Simulation summary

At the DFT (PBE) level, trigonal ordered In0.5Al0.5N (#156) (remark: doubtful) shows a total (electronic + ionic) dielectric constant of 11.4.
At the DFT (PBE) level, hexagonal ErS (#194) shows a mean atomic volume of 22.3 Å³/atom. In experiments on ErS (Fm-3m), the volume is 20.15 Å³/atom (diffraction).
At the DFT (PBE) level, tetragonal Ag2Lu (#139) shows a DOS within ~0.2 eV of EF of 0.356 states/eV per atom and an average band velocity magnitude at EF of 6.609 10⁵ m/s.
According to DFT-LDA, rhombohedral NbZrSiN (#160) has a cell length a of 3.242 Å, a cell parameter along the c axis of 18.69 Å, a theoretical density of 6.623 g/cm^3 and an average nearest-neighbor distance of 2.302 Å.
At the DFT (PBEsol) level, tetragonal NiMn3As (#123) (remark: not the ground state) shows a magnetic moment per atom of 2.14 μB/atom.
According to DFT-LDA, tetragonal Pb2Na2Cl3I3 (#115) (at 0.5 GPa) has a computed band gap Eg of 1.43 eV.
At the LDA+U level, monoclinic ordered Ta1.5Nb0.5O5 (#6) (remark: doubtful) shows a hole effective mass (harmonic mean over directions) of 4.667 m0.
According to DFT (PBE), orthorhombic Ti2CaBaO6 (#25) (+4.5% uniaxial strain along [010]) has a computed band gap Eg of 1.96 eV.